r2SCAN run on Ba2InRuO6 in P-3m1, trigonal finished: electrons per atom (filled shells, Ba 5p) = 5.9, band centre from the valence band top (filled shells, Ba 5p) = -11.30 eV, electrons per atom (filled shells, In 5s) = 0.5, band centre from the valence band top (filled shells, In 5s) = -6.08 eV, electrons per atom (filled shells, In 5p) = 0.7, band centre from the valence band top (filled shells, In 5p) = -4.17 eV
r2SCAN+U run on MnCrF5 in C2/c, monoclinic finished: mean electron effective mass = 2.30 m_e
r2SCAN shifted to the HSE06 gap run on BaCaHfSnO6 in F-43m, cubic finished: onset of direct absorption at 10 per μm = 6.42 eV, direct absorption at 589 nm = 0.00 per μm, efficiency of an ideal solar cell 0.5 μm thick by direct absorption = 0.0 %
r2SCAN run on La4NiGa3 in Pmm2, orthorhombic finished: resistivity times mean free path along worst axis = 28.4 ×10⁻¹⁶ Ω m²
r2SCAN with spin–orbit coupling run on RuW2Se4 in P-1, triclinic finished: valence spin splitting = 0.00 meV, valence spin splitting coefficient α = 0.00 eV Å, conduction spin splitting = 0.00 meV, conduction spin splitting coefficient α = 0.00 eV Å
r2SCAN+rVV10 run on PbInS2Cl in P21/m, monoclinic finished: mean electron effective mass = 0.45 m_e
r2SCAN+rVV10 run on KTlGe2Cl6 in C2/c, monoclinic finished: electrons per atom (filled shells, K 3p) = 6.0, band centre from the valence band top (filled shells, K 3p) = -11.91 eV, electrons per atom (filled shells, Tl 6s) = 1.9, band centre from the valence band top (filled shells, Tl 6s) = -3.50 eV, electrons per atom (filled shells, Tl 6p) = 0.7, electrons per atom (filled shells, Ge 4s) = 1.8
HSE06 run on CaMg3Ta2N6 in C2/m finished: calculated band gap = 1.78 eV
r2SCAN run on Ba2CuPO in P21/m, monoclinic finished: calculated least direct gap slope with log volume = 1.37 eV, hydrostatic bulk modulus = 53.3 GPa
r2SCAN run on Li7Pb2 in P-3m1 finished: states at the Fermi level per eV per atom of its element (Pb 6s) = 0.011, states at the Fermi level per eV per atom of its element (Pb 6p) = 0.84
r2SCAN+rVV10 run on CsK2Bi in Fm-3m, cubic finished: electron density of states mass = 0.13 m_e, effective density of conduction states at 300 K = 1.2e+18 per cm³, distance to the next conduction band = 1.30 eV, hole mass = 1.2 m_e, hole density of states mass = 5.3 m_e, effective density of valence states at 300 K = 3.1e+20 per cm³
r2SCAN run on Ca2CuN2 in I4/mmm, tetragonal finished: states at the Fermi level = 0.52 per eV per atom
r2SCAN run on HfNi9Ge2 in P4/mmm, tetragonal finished: width of hyperbolic range = 0.00 eV, mean interband ε2 from 800 to 2500 nm = 51
r2SCAN+rVV10 run on BaBi5 in Cmmm, orthorhombic finished: unscreened plasma energy of free electrons = 4.91 eV, least unscreened plasma energy over polarisations = 4.14 eV, lowest plasmon = 12.14 eV, plasmonic quality −ε1/ε2 at 633 nm = 0.42, sunlight absorbed by an opaque piece = 29 %, daylight through a 10 nm film = 17 %
r2SCAN run on RuSbO4 in P2/c, monoclinic finished: electron density of states mass = 4.1 m_e, effective density of conduction states at 300 K = 2.1e+20 per cm³, distance to the next conduction band of its spin = 0.06 eV, hole mass = 2.2 m_e, hole density of states mass = 3.5 m_e, effective density of valence states at 300 K = 1.6e+20 per cm³
r2SCAN+rVV10 run on AgPu2S4 in Fd-3m finished: interband ε2 (3 eV) = 3.5, interband ε2 (5 eV) = 5.5
r2SCAN run on Lu3Cu4Ge4 in Immm, orthorhombic finished: field gradient Vzz (Cu) = -1.72 ×10²¹ V/m², field gradient's asymmetry (Cu) = 0.72, quadrupole coupling size (Cu) = 9.14 MHz, highest NQR line (Cu) = 4.95 MHz
HSE06 run on perovskite CaRhO3 finished: calculated least direct gap = 0.59 eV
HSE06 run on K4BaV6O18 in R3c, rhombohedral finished: calculated least direct gap = 4.63 eV, calculated band gap with spin-orbit coupling = 4.62 eV
r2SCAN run on full-Heusler Fe2TiSn finished: log moment slope with log volume = 1.69, hydrostatic bulk modulus = 131 GPa
r2SCAN+rVV10 run on B6H10 in Cmc21, orthorhombic finished: volume = 8.8 Å³/atom; vs measured: B6H10 (P21/c): volume 9.07 Å³/atom (diffraction)
r2SCAN shifted to the HSE06 gap run on tetragonal Na3SbS4 finished: refractive index at long wavelengths = 2.13, electronic permittivity = 4.56, refractive index at 589 nm = 2.24, birefringence at long wavelengths = 0.019, birefringence at 589 nm = 0.023, Abbe number = 14
r2SCAN run on MgPd9Cu2 in P4/mmm finished: reflectance (450 nm) = 62 %, reflectance (550 nm) = 66 %, reflectance (633 nm) = 68 %, reflectance (650 nm) = 69 %
r2SCAN+U shifted to the HSE06 gap run on Rb4CaMn3F12 in Im-3m, cubic finished: onset of direct absorption at 10 per μm = 7.71 eV, direct absorption at 589 nm = 0.00 per μm, efficiency of an ideal solar cell 0.5 μm thick by direct absorption = 0.0 %